Calculated properties

Task: estimate the PET-OMat-S (machine-learned potential) result for tetragonal MnFe2MgN (#123).
Answer: atomic volume 11.2 Å³ per atom

Task: estimate the DFT (PBEsol) result for rhombohedral Cs3Rb2CuBi2 (#166).
Answer: atomic volume 42.4 Å³ per atom

Task: estimate the DFT (PBEsol) result for BaMgS2O8 (R-3).
Answer: atomic volume 12.5 Å³ per atom

Q: What does MACE-MPA-0 (machine-learned potential) give for triclinic InGa2AlN2P2 (#1)?
A: The atomic volume is 16.6 Å³ per atom.

Q: What does SevenNet-l3i5 (machine-learned potential) give for WCo2 (Fd-3m)?
A: The atomic volume is 12.2 Å³ per atom.

Q: What does PET-OMAD-S (machine-learned potential) give for Zr2S (Cmcm)?
A: The atomic volume is 19.7 Å³ per atom.

Task: estimate the PET-MAD-S 1.6 (machine-learned potential) result for monoclinic RuPd3Si4 (#6).
Answer: atomic volume 14.3 Å³ per atom

Q: What does DFT (PBEsol) give for AuCu5Sn6 (P-31m)?
A: The atomic volume is 19.0 Å³ per atom.

Task: estimate the r2SCAN meta-GGA result for monoclinic Cs2AuCdO (#11).
Answer: atomic volume 31.5 Å³ per atom

Task: estimate the MACE-MPA-0 (machine-learned potential) result for orthorhombic EuAg2Si2 (#69).
Answer: atomic volume 19.9 Å³ per atom
Experiment gives EuAg2Si2 (I4/mmm) a volume of 19.37 Å³/atom (diffraction).

Task: estimate the r2SCAN meta-GGA result for La3Li3Sb4 (I-43d).
Answer: atomic volume 25.5 Å³ per atom

Task: estimate the PET-OMat-S (machine-learned potential) result for triclinic Al3BNAs3 (#1).
Answer: atomic volume 17.6 Å³ per atom